When tetragonal Sn₂ZnSr₂OS₆ in P-42₁m, no. 113 is calculated with BEEF-vdW, the volume per atom is 26.0 A^3/atom. When Ba2B6O9(OH)4 in P21 is calculated with revPBE, the volume per atom is 10.8 A^3/atom. As measured, Ba2B6O9(OH)4 (P21) has a volume of 9.86 Å³/atom (296 K, diffraction). When orthorhombic InSmBa₂Te₅ in Cmc2₁, no. 36 is calculated with r2SCAN, the volume per atom is 37.6 A^3/atom. In the lab, InSmBa2Te5 (Cmc21) shows a volume of 35.76 Å³/atom (153 K, diffraction). We ran LDA on δ′-LiAl3 in Pm-3m and found that its volume per atom is 15.6 A^3/atom. When triclinic WOF₄ in P-1, no. 2 is calculated with BEEF-vdW, the volume per atom is 16.2 A^3/atom. Measurements on WOF4 (C2/m) find a volume of 14.86 Å³/atom (diffraction). When AlAs is calculated with r2SCAN+D3, the volume per atom is 22.6 A^3/atom. In the lab, it shows a volume of 22.67 Å³/atom (diffraction). We ran vdW-DF2 on hexagonal Sn₃Y₅ in P6₃/mcm, no. 193 and found that its volume per atom is 30.2 A^3/atom. Experimentally, it has a volume of 28.03 Å³/atom (diffraction). We ran RPBE on FeB-type NiY in Pnma, no. 62 and found that its volume per atom is 21.0 A^3/atom. As measured, it has a volume of 20.34 Å³/atom (diffraction). We ran PBE+D3 on wurtzite ZnO in P63mc and found that its volume per atom is 12.1 A^3/atom. Experiment gives it a volume of 11.90 Å³/atom (298 K, diffraction). When rhombohedral BiSbTeSe₂ in R3m, no. 160 is calculated with r2SCANh, the volume per atom is 30.9 A^3/atom. When orthorhombic EuF₃ is calculated with MACE-MPA-0 (a learned potential that was trained on PBE), at its own relaxed structure and not DFT's, the volume per atom is 13.2 A^3/atom. Measurements on it find a volume of 12.74 Å³/atom (diffraction). When rutile MgF₂ is calculated with LDA, the volume per atom is 10.4 A^3/atom. Experimentally, it has a volume of 10.88 Å³/atom (diffraction). We ran revPBE+D3 on LiCu3TiS4 in P-43m and found that its volume per atom is 17.0 A^3/atom. When B19 PdTi is calculated with vdW-DF2, the volume per atom is 16.9 A^3/atom. Experiment gives PdTi (Pm-3m) a volume of 16.08 Å³/atom (diffraction). We ran MS2 on AlB2-type TbB₂ and found that its volume per atom is 11.9 A^3/atom. As measured, it has a volume of 12.20 Å³/atom (diffraction). We ran vdW-DF2 on Cs2AgBiBr6 in Fm-3m and found that its volume per atom is 39.9 A^3/atom.